1. δ-HfN: PET-OMat-S (machine-learned potential) shear modulus (Hill average) 135.1 GPa, Young's modulus (Hill average) 344.3 GPa, elastic constant C11 521.8 GPa, elastic constant C12 120.9 GPa, elastic constant C44 103.2 GPa, Poisson's ratio (Hill average) 0.275; vs experimental value: shear modulus 141 GPa (isotropic average), Young's modulus 420 GPa (ceramic, 298 K, stoichiometric, porosity unknown), C11 679 GPa (295 K, neutron scattering), C12 119 GPa (295 K, neutron scattering), C44 150 GPa (295 K, neutron scattering), Poisson's ratio 0.28 (sound velocity)
2. BiSbSeTe2 [Pm]: PET-OMat-S+D3(BJ) (machine-learned potential) shear modulus (Hill average) 16.67 GPa, Young's modulus (Hill average) 42.96 GPa, Poisson's ratio (Hill average) 0.289
3. YLuTa2O8 [P2]: GGA-PBE shear modulus (Hill average) 45.08 GPa, Young's modulus (Hill average) 112.4 GPa, highest zone-centre vibration of the computed cell 792.8 cm⁻¹, energy of mixing from YTaO4 and LuTaO4 in the P2/c structure 4.348 meV/atom, Poisson's ratio (Hill average) 0.247, longitudinal speed of sound in a polycrystal 4.003 km/s
4. monoclinic Ti5C2N3 [C2/m]: PET-MAD-S 1.6 (machine-learned potential) shear modulus (Hill average) 172.5 GPa, Young's modulus (Hill average) 425.2 GPa; vs experimental value: Ti5C2N3 (alloy, Fm-3m): Young's modulus 459 GPa (298 K, sound velocity); TiC0.40N0.60 (alloy, Fm-3m): shear modulus 199 GPa (296 K, surface Brillouin scattering)
5. chalcopyrite MgSiAs2 [I-42d]: GGA-PBEsol shear modulus (Hill average) 27.03 GPa, Young's modulus (Hill average) 70.88 GPa, elastic constant C11 99.45 GPa, elastic constant C12 45.90 GPa, elastic constant C13 53.21 GPa, elastic constant C33 68.08 GPa
6. monoclinic PtSnS2Se2 [Pm]: MACE-MPA-0+D3(BJ) (machine-learned potential) shear modulus (Hill average) 22.89 GPa, Young's modulus (Hill average) 58.51 GPa, Poisson's ratio (Hill average) 0.278
7. ZnCdS2 [P-4m2]: GGA-PBE shear modulus (Hill average) 23.86 GPa, Young's modulus (Hill average) 63.36 GPa, energy of mixing from ZnS and CdS in the F-43m structure 16.91 meV/atom, Poisson's ratio (Hill average) 0.328, longitudinal speed of sound in a polycrystal 4.615 km/s, transverse speed of sound in a polycrystal 2.336 km/s
8. monoclinic NiCo3SiGe [Pm]: SevenNet-0 (machine-learned potential) shear modulus (Hill average) 52.42 GPa, Young's modulus (Hill average) 142.9 GPa
9. rhombohedral Al2AgNi [R-3m]: MACE-MPA-0 (machine-learned potential) shear modulus (Hill average) 36.12 GPa, Young's modulus (Hill average) 96.81 GPa, elastic constant C11 144.1 GPa, elastic constant C12 81.81 GPa, elastic constant C13 61.70 GPa, elastic constant C33 215.1 GPa
10. monoclinic BiSbTe3 [Cm]: SevenNet-0+D3(BJ) (machine-learned potential) shear modulus (Hill average) 12.25 GPa, Young's modulus (Hill average) 33.45 GPa, Poisson's ratio (Hill average) 0.365
11. cubic ordered Sr0.5Ca0.5 [Pm-3m]: PET-OMAD-S (machine-learned potential) shear modulus (Hill average) 8.72 GPa, Young's modulus (Hill average) 21.73 GPa, elastic constant C11 18.19 GPa, elastic constant C12 12.27 GPa, elastic constant C44 17.29 GPa
12. tetragonal Hf5CP4 [I4/m]: PET-OMat-S (machine-learned potential) shear modulus (Hill average) 84.21 GPa, Young's modulus (Hill average) 210.9 GPa, elastic constant C11 290.9 GPa, elastic constant C12 78.64 GPa, elastic constant C13 43.10 GPa, elastic constant C33 366.9 GPa